| formula | symmetry | case | lab value | theory | remark | result |
|---|---|---|---|---|---|---|
| Te2 W1 | - | atomically thin sheet | - | HSE | - | E_vac − E_CBM 3.3 eV |
| AuZnP3 | C2/m | -3% uniaxial strain along [100] | - | GGA-PBE | - | calculated band gap Eg 0.0 eV |
| ordered Sn1.5Ge1.5N4 | #6 | (001) plane strained biaxially by +1.5% | - | GGA-PBEsol | - | unit-cell edge length a 8.407 Å; cell length b 3.294 Å; lattice parameter c 8.416 Å; D_calc 5.609 g/cc; average nearest-neighbor distance 1.905 Å; shortest Sn nearest-neighbour distance 1.994 Å |
| In1 S1 | - | atomically thin sheet | - | HSE | - | VBM depth below vacuum 6.9 eV |
| TlInS3 | R3m | on the lattice of TlInSe3 | - | PBE+D3(BJ) | doubtful: the gap is so narrow that the bands may be crossed or inverted | calculated lowest direct bandgap 0.322 eV |
| Mo1 Re1 S4 | - | atomically thin sheet | - | GGA-PBE | - | work function φ 4.5 eV |
| alpha-GaN | - | - | volume 11.52 Å³/atom (diffraction) | GFN1-xTB (tight binding) | - | average volume per atom 13 Å³/atom |
| Al1 O3 Sc1 | #161 | (0001) plane strained biaxially by +1% | - | GGA-PBE | - | strain perpendicular to the (0001) plane -0.713 % |
| BN | Fmm2 | -3% uniaxial strain along [001], other dimensions held | - | GFN1-xTB (tight binding) | - | lowest optical phonon frequency at Γ (imaginary shown as negative) 614.2 1/cm |
| PbSi4C5 | P3m1 | - | - | PET-OMat-S (machine-learned potential) | - | B0 168 GPa |
| InGa2AlO6 | R3 | +1% uniaxial strain along [0001] | - | GGA-PBE | - | mean transverse normal strain -0.193 % |
| AuCuO2 | R-3m | - | - | WC | - | average volume per atom 14 Å³/atom |
| W3MoO12 | Pmm2 | +3% uniaxial strain along [001] | - | GGA-PBEsol | doubtful | directional harmonic mean hole mass ⟨1/mh*⟩⁻¹ 1.595 m_e |
| VWTe4 | - | sheet | - | GGA-PBEsol | - | total magnetic moment per atom 0.1 Bohr magnetons per atom |
| Ag4 Li2 Se3 | #164 | - | - | PBE+D3(BJ) | - | ΔEf -0.3 eV per atom |
| wurtzite CdSe | #186 | uniaxial [0001] strain of +2% | unstrained CdSe (P63mc): volume 28.05 Å³/atom (diffraction) | GGA-PBEsol | - | average volume per atom 28 Å³/atom |
| Hf1 S7 Se1 Sn3 | #6 | uniaxial [100] strain of +1% | - | SevenNet-0+D3(BJ) (machine-learned potential) | - | average volume per atom 22 Å³/atom |
| Cr1 Hf3 N7 Nb3 | #8 | (010) plane strained biaxially by +0.75% | - | DFT-LDA | - | D(E) averaged from about 0.4 eV below to about 0.4 eV above EF 0.346 states/eV per atom; E(ε) − E(0) 1.857 meV atom⁻¹; average in-plane stress (σxx + σyy)/2 (tensile > 0) 3.889 GPa |
| ordered Cd0.5Zn0.5S | #115 | at a pressure of 4.5 GPa | - | r²SCAN | - | me* 0.18 m_e |
| B1 Co2 Ni1 | #62 | (001) plane strained biaxially by +2.25% | - | GGA-PBEsol | - | average volume per atom 9 Å³/atom |
| Ta2NbPSe10 | Pmm2 | - | - | GGA-PBE | - | calculated band gap Eg 0.0 eV |
| ordered Sn0.25Si0.75 | #51 | uniaxial [010] strain of +4.5% | - | SevenNet-0 (machine-learned potential) | - | E(ε) − E(0) 10.99 meV atom⁻¹; uniaxial normal stress (compression negative) 3.359 GPa |
| Al1 As3 Ga2 | #44 | (001) plane strained biaxially by +0.8% | - | HSEsol | - | calculated lowest direct bandgap 1.541 eV |
| B1 ScN | - | - | - | GGA-PBEsol | - | D(EF) 0.027 states/eV per atom |
| LiLaAg2 | P4/mmm | - | - | PET-OMAD-S (machine-learned potential) | - | lowest optical phonon frequency at Γ (imaginary shown as negative) -40.50 1/cm |
| In3NSb2 | P3m1 | - | - | GGA-PBEsol | - | average volume per atom 28 Å³/atom |
| tetragonal ZrOS | #129 | uniaxial [110] strain of -1% | - | r²SCAN | - | E(ε) − E(0) 1.154 meV atom⁻¹; uniaxial normal stress (compression negative) -2.720 GPa |
| Nb1 Ni6 V1 | #12 | under uniaxial strain of +2% in the [001] direction, other dimensions fixed | - | vdW-DF-C09 | - | D(E) averaged from about 0.2 eV below to about 0.2 eV above EF 0.547 states/eV per atom; E(ε) − E(0) 4.537 meV atom⁻¹; uniaxial normal stress (compression negative) 6.086 GPa |
| Li2ZrTeO6 | R3 | - | band gap 4.06 eV | GW (G0W0 from PBE) | - | calculated band gap Eg 5.3 eV |
| Bi1 Cu1 Pd1 Sn1 | #25 | - | - | GGA-PBEsol | - | D(E) averaged from about 0.2 eV below to about 0.2 eV above EF 0.473 states/eV per atom |
| BaSrRu2O6 | P4/mmm | -3% biaxial strain in the (001) plane | - | GGA-PBE | - | unit-cell edge length a 3.890 Å; lattice parameter c 8.246 Å; D_calc 6.960 g/cc; average nearest-neighbor distance 2.130 Å; shortest O nearest-neighbour distance 1.946 Å; longest center-to-vertex distance in the O coordination polyhedron 2.088 Å |
| C4 Mo1 Si3 | #156 | - | - | GGA-PBEsol | without LO-TO splitting | top zone-centre optical mode 819 1/cm |